* SrPd4Ag (F-43m, #216): HISS volume 18.7 Å³ per atom
* Ca2RhNiZn (Imm2, #44), P = 6 GPa: PBEsol volume 17.7 Å³ per atom
* rhombohedral LN (R3c, #161), -2% isotropic strain within the (0001) plane: BLYP volume 11.0 Å³ per atom [lab value: unstrained LiNbO3 (R3c): volume 10.62 Å³/atom (300 K, diffraction)]
* ZnCrF6 (R-3, #148), uniaxial strain ∥ [0001]: +2.4%: LDA+U (remark: doubtful: the cell isn't fully relaxed) volume 10.8 Å³ per atom
* Cs2FeGeTe4 (I-42m, #121): r2SCAN+rVV10 volume 36.6 Å³ per atom
* CaNiF6 (R-3): r2SCAN+rVV10 volume 12.3 Å³ per atom
* Ca2DyO3 (P-3m1): PBEsol volume 13.6 Å³ per atom
* Ag3Zn (I4/mmm, #139): LDA volume 15.4 Å³ per atom
* SiH3Br (silyl bromide) (Cmc21, #36), P = 4 GPa: rVV10 volume 13.6 Å³ per atom
* NaCuS (F-43m, #216): HSE06 volume 17.9 Å³ per atom
* Sc4Al3N7 (R3m): r2SCAN volume 10.0 Å³ per atom
* PtAg5 (P-6m2, #187): PET-OMat-S (machine-learned potential) volume 17.2 Å³ per atom
* Mg2SeTe (R-3m, #166), P = 4 GPa: PET-OMAD-S (machine-learned potential) volume 21.5 Å³ per atom
* infinite-layer LaNiO2: PET-OMat-S (machine-learned potential) volume 13.4 Å³ per atom
* AlLaZnIn2 (I4mm): HSE06 volume 23.4 Å³ per atom
* MgCd2ZnO4 (Cm, #8): PBEsol volume 13.8 Å³ per atom
* BaPdSi2Ge (Fmm2, #42): vdW-DF2 volume 23.4 Å³ per atom
* B3N2P (I-4m2, #119), P = 5 GPa: PET-OMat-S (machine-learned potential) volume 7.5 Å³ per atom
* Hf3Mn2Pd (P4/mmm, #123): r2SCAN-L volume 16.5 Å³ per atom
* Ba2ZrSnO6 (P4/mmm, #123): rigid-ion Morse (force field) volume 14.4 Å³ per atom
* Si3C2 (Cm), -0.8% biaxial strain in the (001) plane: PBEsol volume 11.6 Å³ per atom
* Cs2H4AsP (Imm2, #44): PET-OMat-S+D3(BJ) (machine-learned potential) volume 22.3 Å³ per atom
* SnSi2 (I41/amd), +0.8% biaxial strain in the (110) plane: PET-MAD-S 1.6 (machine-learned potential) volume 24.8 Å³ per atom
* Mg2Pb3S3Se2 (R-3m, #166): r2SCAN+SOC volume 24.1 Å³ per atom
* V3Co6ZnGa2 (Immm, #71): PBEsol volume 11.4 Å³ per atom
* Cu2InAlSeS3 (P1, #1): r2SCAN+rVV10+SOC volume 20.3 Å³ per atom
* Sc4TiO8 (C2/m, #12): PBEsol volume 12.0 Å³ per atom
* WCoCuAl (P4mm, #99): EAM (force field) (remark: doubtful: it relaxed to a cell whose proportions differ from the given one's by over 8%) volume 13.9 Å³ per atom
* SnSi3 (Cm, #8): HSE06 volume 23.3 Å³ per atom
* Sr2CaS3 (P-3m1): SCAN volume 26.0 Å³ per atom
* Sc3Ni2Zn (P4/mmm, #123), -1.2% isotropic strain within the (100) plane: PBEsol volume 15.9 Å³ per atom
* Sc2RuIn (P4/mmm, #123): LDA+SOC volume 18.2 Å³ per atom [lab value: volume 19.23 Å³/atom (293 K, diffraction)]